With DFT-r2SCAN, we obtain for the (0001) surface of Ti$_{20}$PtCu$_{16}$P$_{24}$Te$_8$ (P$\bar{3}$m1) a ΔE$_{ads}$ of undissociated H$_2$O at the r²SCAN level of -0.39 eV.
With DFT-r2SCAN, we obtain for the (0001) surface of ReIr$_3$ (P6$_3$/mmc) (slab: large) a H$_2$O adsorption energy (r2SCAN) of -0.87 eV, a NH$_3$ adsorption energy (r2SCAN) of -1.49 eV and a ΔE$_{ad}$(H$_2$O) − ΔE$_{ad}$(NH$_3$) from DFT with r²SCAN of 0.62 eV.
Calculations on interstitial H in TeS (P3121) with r2SCAN+rVV10, against HSE06's band edges yield a donor transition level below the conduction band minimum of 0.57 eV, an energy of the defect's acceptor level (E$_{VBM}$ = 0) of 0.64 eV, a trap depth of the deepest defect level, relative to the nearest band edge of 0.57 eV and a formation energy of interstitial H⁺ with the Fermi level at the valence band maximum of 0.80 eV.
Calculations on K$_3$AgSn$_2$O$_6$ (P2$_1$) with DFT-r2SCAN yield a modulus of rigidity of 19 GPa and a Young's modulus E of 49 GPa.
With DFT-HSE06, we obtain for Ag$_{16}$PbMg$_7$Ge$_8$Se$_{32}$ (P$\bar{4}$) an enthalpy of formation of -0.54 eV per atom.
With DFT-PBEsol, we obtain for K$_2$Ag$_7$Cd$_8$ (P$\bar{3}$) a total magnetic moment per atom of 0.00 μB/atom.
With DFT-r2SCAN, we obtain for Ta$_2$CuAl$_3$ (P6$_3$/mmc) an average energy of a set of vacancies of 2.48 eV.
Calculations on Th3Ni3Sb4 (I-43d) with DFT-HSE06 yield a calculated minimum direct energy gap of 1.19 eV and a calculated band gap in the presence of spin-orbit coupling of 0.90 eV.
With DFT-r2SCAN, we obtain for the (010) surface of K$_3$Bi$_2$(AsO$_4$)$_3$ (C2/c) a surface energy of 0.52 J m⁻².
Calculations on Cu3Ta7O19 (P63/m) with DFT-HSE06 yield an enthalpy of formation of -2.54 eV per atom.
Calculations on the (210) surface of Zr$_3$Ti$_2$Si$_3$ (Pnma) with DFT-r2SCAN yield a surface energy of 2.02 J m⁻².
With DFT-r2SCAN, we obtain for the (11-20) surface of Li3Ga3N4 (R3m) an ionization energy of 4.22 eV.
Calculations on pyrochlore In$_2$Ru$_2$O$_7$ with r2SCAN+rVV10 yield a calculated band gap E$_g$ of 0.23 eV.
Calculations on RaSn$_2$O$_5$ (C2/c) with DFT-HSE06 yield a calculated band gap E$_g$ of 2.93 eV.
Calculations on CsIO3 (R3m) with DFT-HSE06 yield a calculated minimum direct energy gap of 4.30 eV and a calculated band gap in the presence of spin-orbit coupling of 4.10 eV. When it is measured, the band gap is 4.2 eV (powder).
Calculations on Sn$_5$As$_6$ (C2/m) with DFT-r2SCAN yield a V/N of 26.4 Å^3/atom.
Calculations on the (201) surface of LiZn5Ti12O30 (Cm) with DFT-r2SCAN (remark: may be polar) yield a surface energy of 0.95 J m⁻².
Calculations on the (0001) surface of Mg2Ni2Ta2O9 (P3c1) with r2SCAN+U yield a surface energy of 1.24 J m⁻².
With DFT-HSE06, we obtain for ScCrO$_3$ (R$\bar{3}$) a calculated band gap E$_g$ of 4.79 eV.
With r2SCAN+U, we obtain for the (021) surface of Mg$_3$NiO$_4$ (Cmmm) an ionization energy of 4.94 eV.
With DFT-r2SCAN, we obtain for W$_4$CoSi (P4/mcc) a V/N of 14.2 Å^3/atom.
Calculations on La$_3$As$_2$Se (Immm) with DFT-PBEsol yield a modulus of rigidity of 42 GPa and a Young's modulus E of 106 GPa.
With DFT-HSE06, we obtain for AlTiNbO$_6$ (Cmmm) a calculated band gap E$_g$ of 3.37 eV.
Calculations on Ag3ReO6 (R-3) with DFT-r2SCAN yield a total magnetic moment per atom of 0.20 μB/atom.
With r2SCAN+U+rVV10, we obtain for the (11$\bar{2}$) surface of La$_5$W$_2$O$_{12}$ (C2/m) a surface energy of 0.93 J m⁻².
With DFT-HSE06, we obtain for CaZnF4 (I41/a) a calculated minimum direct energy gap of 7.76 eV.
With DFT-r2SCAN, we obtain for AgNbO$_3$ (R$\bar{3}$) a total magnetic moment per atom of 0.00 μB/atom.
With DFT-r2SCAN, we obtain for Ni$_6$Al$_2$C (Fm$\bar{3}$m) an enthalpy of formation of -0.36 eV per atom.
With HSE06 with spin-orbit coupling where it matters, at 300 K, we obtain for CuAlTe2 (I-42d) a HSE06 hole DOS mass of 0.50 m_0.
With r2SCAN, harmonic, we obtain for Ti9Si2C8 (P-3m1) a r2SCAN wavenumber of the lowest Γ-point optical phonon (negative when imaginary) of 65 cm⁻¹, a frequency of the top phonon branch at Γ at the r2SCAN level, ignoring LO-TO splitting of 737 cm⁻¹, a lowest cell-doubling phonon frequency (r2SCAN, negative if imaginary) of 33 cm⁻¹, a frequency of the most unstable phonon mode from r2SCAN (negative, or 0 if all modes are stable) of 0 cm⁻¹, a highest r2SCAN phonon frequency of 740 cm⁻¹ and a phonon DOS centroid (r2SCAN) of 420 cm⁻¹.
With DFT-r2SCAN, we obtain for LaTiSbO$_6$ (P2/m) a total magnetic moment per atom of 0.00 μB/atom.
With DFT-r2SCAN, we obtain for the (0001) surface of La$_2$Ru$_5$Ga$_2$ (R$\bar{3}$m) (remark: on (0001), next to La and Ru) a r2SCAN N$_2$* dissociation barrier of 0.56 eV and a r2SCAN energy of N$_2$ fragments coadsorbed on neighboring sites of -2.41 eV.